r2SCAN+D3(BJ)-ATM predicts that F6GeLiRb in P312, No. 149 (remark: without LO-TO splitting) has a top optical phonon of 612 cm⁻¹. GGA-PBEsol gives As3Ga5InP3 in P3m1, No. 156 an elastic constant C33 of 151.0 GPa, an elastic constant C44 of 37.58 GPa, a Poisson's ratio (Hill average) of 0.253, a Vickers hardness (empirical estimate) of 6.470 GPa, a longitudinal speed of sound in a polycrystal of 5.158 km/s and a transverse speed of sound in a polycrystal of 2.967 km/s. PET-OMat-S (machine-learned potential) gives chalcopyrite AgGaTe2 ((110) biaxial strain, ε = -1.5%) an energy relative to the unstrained cell of 3.019 meV/atom and a mean in-plane stress, positive in tension of -0.993 GPa. TPSS predicts that AgScYZn in P4mm, No. 99 has a density of states within about 0.2 eV of the Fermi level of 0.980 states/eV per atom and a mean Fermi velocity of 2.509 10⁵ m/s. GGA-PBEsol predicts that K2SnH6 in P-3m1 has a hole mass (harmonic mean over directions) of 0.677 m_e, a shear modulus (Hill average) of 13.66 GPa, a Young's modulus (Hill average) of 33.37 GPa, an elastic constant C11 of 44.41 GPa and an elastic constant C12 of 11.87 GPa. GGA-PBEsol gives GeIr2LaSi in I4mm, No. 107 a bulk modulus of 156 GPa. r2SCAN-L gives AuTiZr2 in P4/mmm, No. 123 ((100) biaxial strain, ε = +0.8%) a density of states within about 0.2 eV of the Fermi level of 0.920 states/eV per atom, an energy relative to the unstrained cell of 1.180 meV/atom and a mean in-plane stress, positive in tension of 1.440 GPa. HSE predicts that Hg3Se4Zn in I-42m, No. 121 has a calculated smallest direct gap of 0.369 eV and a hole mass (harmonic mean over directions) of 0.088 m_e. GGA-PBEsol gives CLu8Si5 in I-4, No. 82 (remark: without LO-TO splitting) a top optical phonon of 394 cm⁻¹. GGA-PBEsol gives CaPdCoP2 in F222 a volume of 14.9 Å³ per atom. PET-OMat-S (machine-learned potential) predicts that L12 Pt3Ti (external pressure of 4 GPa) has a volume of 15.1 Å³ per atom. Measurements on Pt3Ti (Pm-3m) at ambient pressure find a volume of 14.80 Å³/atom (diffraction). HSE predicts that Al4Ru in P-6m2, No. 187 has a density of states within about 0.2 eV of the Fermi level of 0.339 states/eV per atom. r2SCAN+rVV10 gives IrMnNiV in Pmmm, No. 47 (-2% [100] uniaxial strain) (remark: doubtful) a volume of 12.6 Å³ per atom. PBEsol on HSE06 bands+SOC predicts that InAl3Sb4 in I-42m has an electron mobility at 300 K (mean over directions) of 1291 cm²/(V s), an electron mobility at 300 K (in the basal plane) of 1318 cm²/(V s), an electron mobility at 300 K (along c) of 1237 cm²/(V s), a hole mobility at 300 K (mean over directions) of 464.9 cm²/(V s), a hole mobility at 300 K (in the basal plane) of 477.4 cm²/(V s) and a hole mobility at 300 K (along c) of 439.9 cm²/(V s). vdW-DF-cx predicts that NbFe4Pd in F-43m (remark: doubtful: it includes the strain energy of another functional's geometry) has an energy of formation of -0.12 eV per atom. r²SCAN predicts that CN4Si2 in Aea2, No. 41 (remark: without LO-TO splitting) has a top optical phonon of 2336 cm⁻¹.